With HISS, we obtain for monoclinic Hf2S2Se3TeV (Cm, No. 8) a net magnetic moment μ of 0.16 Bohr magnetons per atom.
With HSE, we obtain for NbSi2 (Cmcm) a mean density of states in a window of roughly ±0.2 eV centred on EF of 0.314 states/eV per atom.
Calculations on HfNb2WP4 (Pmm2) with PET-OMat-S (machine-learned potential) yield a compression modulus of 180 GPa.
With rev-vdW-DF2, we obtain for trigonal Hf3Pt2 (P-3m1, No. 164) a formation energy from the elements of -0.72 eV/atom.
With GGA-PBEsol, we obtain for rhombohedral Fe2GaNi2 (R-3m, No. 166) (at the lattice parameters of Fe2Ni2Al) (remark: without LO-TO splitting) a maximum zone-center phonon frequency (no LO-TO splitting) of 265 cm-1.
With GGA-PBEsol, we obtain for ilmenite-type O3SiZn (under uniaxial strain of -2.25% in the [1-100] direction, other dimensions fixed) an E_strained − E_unstrained of 6.364 meV atom⁻¹ and a uniaxial normal stress (compression negative) of -10.26 GPa.
Calculations on monoclinic LaSb2Se2Y3 (Pm, No. 6) (ε_biax = -1.5% in the (100) plane) with HSE yield a calculated band gap of 0.00 eV.
Calculations on monoclinic Au2CdF8 (C2/m, No. 12) with r²SCAN+rVV10 yield an avg. NN distance at the Cd site (6 neighbors) of 2.229 Å.
Calculations on In2Se3 (Cm) with PET-MAD-S 1.6+D3(BJ) (machine-learned potential) yield a highest Γ-point phonon frequency of the simulation cell of 215.4 cm-1.
With MACE-MPA-0 (machine-learned potential), we obtain for orthorhombic BFe (Cmcm, No. 63) (ε_biax = +2.4% in the (001) plane) a lowest optical phonon frequency at Γ (imaginary shown as negative) of 199.0 cm-1.
Measurements on unstrained Fe0.75Pt0.25 (Pm-3m) find a saturation moment per atom of 2.15 μB. With r²SCAN+rVV10, we obtain for L12-ordered Fe3Pt ((110) biaxial strain, ε∥ = +2.4%, ε⊥ = 0) a net magnetic moment μ of 2.37 Bohr magnetons per atom.
With r²SCAN+rVV10, we obtain for monoclinic GePdS4 (C2/m, No. 12) a hole effective mass (harmonic mean over directions) of 0.831 m₀.
With LDA, we obtain for orthorhombic AgBaSbSn (Cmcm, No. 63) (at the lattice parameters of BaCuSnSb) a mean density of states in a window of roughly ±0.2 eV centred on EF of 0.359 states/eV per atom.
Calculations on trigonal AlO6WY (P312, No. 149) with r²SCAN yield a lowest optical phonon frequency at Γ (imaginary shown as negative) of 126.5 cm-1, an orientationally averaged electronic relative permittivity εr,∞ of 4.170, a direction-averaged n(0) of 2.042 and a double refraction (ne − no) of -0.090.
Calculations on zinc blende GeSi (+1% [110] uniaxial strain) with Tersoff (force field) yield an E_strained − E_unstrained of 0.966 meV atom⁻¹ and a uniaxial normal stress (compression negative) of 1.458 GPa.
Calculations on Mg3SSeTe (Imm2) with GGA-PBEsol yield an average electron effective mass of 0.21 m₀.
Calculations on trigonal CaO6PbW (P312, No. 149) with PET-MAD-S 1.6 (machine-learned potential) yield a V/N of 13.9 Å³ per atom.
With PET-OMat-S (machine-learned potential), we obtain for monoclinic C4Cs2KPt2Rb (Cm, No. 8) (ε_biax = -2% in the (010) plane) (remark: without LO-TO splitting) a maximum zone-center phonon frequency (no LO-TO splitting) of 1867 cm-1.
Calculations on cubic Al3Rh (Pm-3n, No. 223) with SOGGA11 yield a compression modulus of 125 GPa.
Calculations on tetragonal BaGa2PtZn (I-4m2, No. 119) with r²SCAN yield a calculated band gap of 0.00 eV.
Calculations on cubic BiHf4Ir4Sb3 (P-43m, No. 215) with HSE yield a V/N of 21.0 Å³ per atom.
Calculations on ZnO2 (Pa-3) (+0.5% biaxial strain in the (110) plane) with GGA-PBEsol (remark: without LO-TO splitting) yield a maximum zone-center phonon frequency (no LO-TO splitting) of 866 cm-1.
Calculations on cubic GaIn3 (Pm-3m, No. 221) with GGA-PBEsol yield a lowest optical phonon frequency at Γ (imaginary shown as negative) of 55.23 cm-1.
With rVV10, we obtain for monoclinic C4O6 (P21/c, No. 14) (pressurized to 8 GPa) a V/N of 9.0 Å³ per atom.